Simulation summary

When HfTi2GeO8 (Imm2) (on the lattice of HfSn2GeO8) is calculated with DD-r²SCANH, the calculated electronic band gap is 3.26 eV.
When Ni2C (Pnnm) is calculated with DFT (r2SCAN), the density of electronic states g(E) within roughly 0.2 eV on either side of the Fermi level is 0.237 states/eV per atom.
When CuGeAsSe (R3m) is calculated with rVV10, the density of electronic states g(E) within roughly 0.2 eV on either side of the Fermi level is 0.170 states/eV per atom and the ⟨v_F⟩ is 4.216 10⁵ m/s.
When ScTaN2O (Ima2) is calculated with MACE-MPA-0 (machine-learned potential) (remark: doubtful), the bulk modulus K is 225 GPa.
We ran rVV10 on In2TeSe (P-6m2) and found that its softest optical mode frequency at q = 0 (negative if unstable) is 18.91 1/cm.
When TaMoSi (P-62m) is calculated with hybrid DFT (HSE06), the mean atomic volume is 15.1 Å^3/atom.
When La2Pd2O5 (P42/m) (+3% shear strain between [001] and [110]) is calculated with DFT (r2SCAN), the softest optical mode frequency at q = 0 (negative if unstable) is 95.78 1/cm, the ⟨ε_∞⟩ is 6.572 and the directionally averaged long-wavelength refractive index is 2.563.
When wurtzite magnesium telluride is calculated with DFT (r2SCAN), the cell length a is 4.573 Å, the c is 7.451 Å, the density is 3.739 g cm⁻³, the average nearest-neighbour interatomic distance is 2.797 Å, the shortest bond length from Te to its first coordination sphere is 2.797 Å and the longest Te bond length in the first coordination shell is 2.803 Å. When MgTe (P63mc) is measured, a = 4.54, c = 7.39 Å (wurtzite, 298 K) and the density is 3.85 g/cm³ (wurtzite).
We ran HSE06+BSE on SrOF (C2/m) (on the lattice of CaOF) and found that its electron–hole binding energy of the lowest direct excitonic state is 3.338 eV and its n(589 nm) with excitonic effects is 1.686.
We ran rev-vdW-DF2 on Heusler ScPd2Sn (Fm-3m) and found that its mean atomic volume is 18.0 Å^3/atom. Measurements on it find a volume of 17.19 Å³/atom (diffraction).
We ran DFT (r2SCAN) on niobium gallium carbide MAX phase (+0.75% biaxial strain in the (0001) plane) and found that its strain along the (0001) plane normal is -0.712 %.
When AgPS (Pnma) is calculated with hybrid DFT (HSE06), the calculated E_g^dir is 0.982 eV.
We ran DFT (r2SCAN) on Cs2Mg4Se3S (Amm2) and found that its formation energy is -1.12 eV/atom.
We ran GW (G0W0@HSE06) on scandium orthoaluminate (Pmc21) (on the lattice of YAlO3) and found that its calculated E_g^dir is 6.232 eV.
We ran r²SCAN+rVV10 on ZrTi2N3 (P4/mmm) and found that its density of electronic states g(E) within roughly 0.4 eV on either side of the Fermi level is 0.395 states/eV per atom.
When Fr2ZnF5 (P4/mmm) is calculated with DFT (PBEsol), the bulk modulus K is 23 GPa.
When Hf3CuAl3Si2 (P-62m) is calculated with DFT (r2SCAN), the density of electronic states g(E) within roughly 0.2 eV on either side of the Fermi level is 0.287 states/eV per atom.
We ran optB86b-vdW on BaIrSiO6 (P312) and found that its magnetic moment is 0.16 Bohr magnetons per atom.
We ran PET-MAD-S 1.6 (machine-learned potential) on SnCGeSi5 (Pmm2) (+6.75% shear strain between [001] and [010]) and found that its elastic strain energy is 19.04 meV per atom and its σ_shear is 4.705 GPa.
When AgAlGeSe2S2 (C2) is calculated with MACE-MPA-0 (machine-learned potential), the polycrystalline transverse sound velocity is 1.954 km/s and the Debye temperature from elastic constants is 223.8 K.
We ran DFT (PBEsol) on Rb2PbZnF6 (Fm-3m) (at 2.5 GPa) and found that its calculated E_g^dir is 4.688 eV.
When MgY2SiO6 (R-3) is calculated with DFT (LDA), the ε_s is 26.4.
We ran PBEsol+D3(BJ) on Rb2PI5 (I4mm) and found that its mean atomic volume is 39.5 Å^3/atom.
When BeCd2Te3 (P3m1) is calculated with WC, the calculated E_g^dir is 0.919 eV.
When CsRbLiBi (P21/m) is calculated with DFT (PBEsol), the VRH shear modulus G is 5.87 GPa, the E_VRH is 15.14 GPa, the maximum phonon frequency at Γ (simulation cell) is 408.0 1/cm, the Poisson's ratio from the Hill-averaged bulk and shear moduli is 0.290, the polycrystalline longitudinal elastic wave velocity v_l is 2.143 km/s and the polycrystalline transverse sound velocity is 1.166 km/s.
When In2Al4N3P3 (P3m1) is calculated with DFT (r2SCAN), the cell length a is 3.631 Å, the c is 17.79 Å, the density is 3.863 g cm⁻³ and the average nearest-neighbour interatomic distance is 2.113 Å.
When ZrAlSe (P4/nmm) is calculated with SevenNet-0 (machine-learned potential), the VRH shear modulus G is 29.88 GPa, the E_VRH is 80.13 GPa, the elastic constant C11 is 123.5 GPa, the elastic constant C12 is 106.6 GPa, the elastic constant C13 is 52.97 GPa and the elastic constant C33 is 105.6 GPa.
When GeSbTe3 (P21/m) is calculated with r²SCAN+rVV10, the mean atomic volume is 30.3 Å^3/atom.
When Al2Se2Te (I41md) is calculated with DFT (PBEsol), the ε_s is 8.7.
When SrOBr (C2/m) is calculated with HSE06+D3, the calculated E_g^dir is 5.065 eV.
When Co5Al4Sn (P4/mmm) is calculated with MACE-MPA-0 (machine-learned potential), the formation energy is -0.43 eV/atom.
We ran DFT (r2SCAN) on Sc6InBi2S3 (C2/m) (on the lattice of Sc6InGa2S3) and found that its average nearest-neighbour interatomic distance is 2.619 Å and its mean distance between the bismuth site and the 6 closest atoms is 2.986 Å.